First-principles data

1. orthorhombic Ta2NbSi6 in C222, uniaxially strained by -1.2% along [010]: GGA-PBE computed energy band gap 0.00 eV
2. orthorhombic zirconium titanate (ZrTiO4) in Cmmm, ε_biax = +1.6% in the (100) plane, all other strains zero: GGA-PBEsol average nearest-neighbour interatomic distance 2.002 Å, shortest Ti nearest-neighbour distance 1.963 Å, d_max from Ti to its first coordination shell 2.022 Å
3. monoclinic Ti3NiSi4 in Pm, uniaxially strained by +1.5% along [010]: DFT-LDA d_max from Ni to its first coordination shell 2.838 Å, strain averaged over the two transverse directions -0.797 %
4. tetragonal Mn2FeCo in P4/mmm, uniaxially strained by +1% along [001]: SCAN net magnetization 1.80 Bohr magnetons per atom
5. tetragonal CaNiGeH in P4/nmm, +0.5% biaxial strain parallel to (100): PET-OMat-S (machine-learned potential) average volume per atom 15.5 Å³/atom; vs experimental value: unstrained CaNiGeH (P4/nmm): volume 15.52 Å³/atom (diffraction)
6. tetragonal MnFeGe4 in I422, -2% biaxial strain parallel to (100): GGA-PBEsol unit-cell edge length c 4.805 Å, crystal density 8.206 g/cm3, average nearest-neighbour interatomic distance 2.461 Å, shortest Ge nearest-neighbour distance 2.490 Å, d_max from Ge to its first coordination shell 3.145 Å, strain component in the direction normal to (100) 0.936 %
7. GaTe, sheet, +1.5% uniaxial strain in its plane, at right angles to a shortest lattice vector: WC harmonic mean of the directional hole effective masses 1.584 m_0
8. MnFePt6 in Fm-3m: GGA-PBEsol (remark: not the ground state) N(E) within ~0.2 eV of E_F 0.848 states/eV per atom, largest atomic spin magnetic moment 3.663 μB
9. MnCo in Pm-3m: SCAN N(E) within ~0.2 eV of E_F 0.780 states/eV per atom, ⟨v_F⟩ 3.465 10⁵ m/s, spin polarization near E_F 74.29 %, largest atomic spin magnetic moment 3.055 μB
10. HfZrMo2O8 in P2/m: r²SCAN (remark: doubtful: it includes the strain energy of another functional's geometry) enthalpy of formation -2.82 eV atom⁻¹
11. Li2NbSe2 in P-4m2, on the lattice of Li2CrSe2: GGA-PBEsol frequency of the lowest Γ-point optical mode (negative values denote imaginary frequencies) 78.17 cm-1
12. rhombohedral Mn2OS in R-3m: SCAN net magnetization 0.00 Bohr magnetons per atom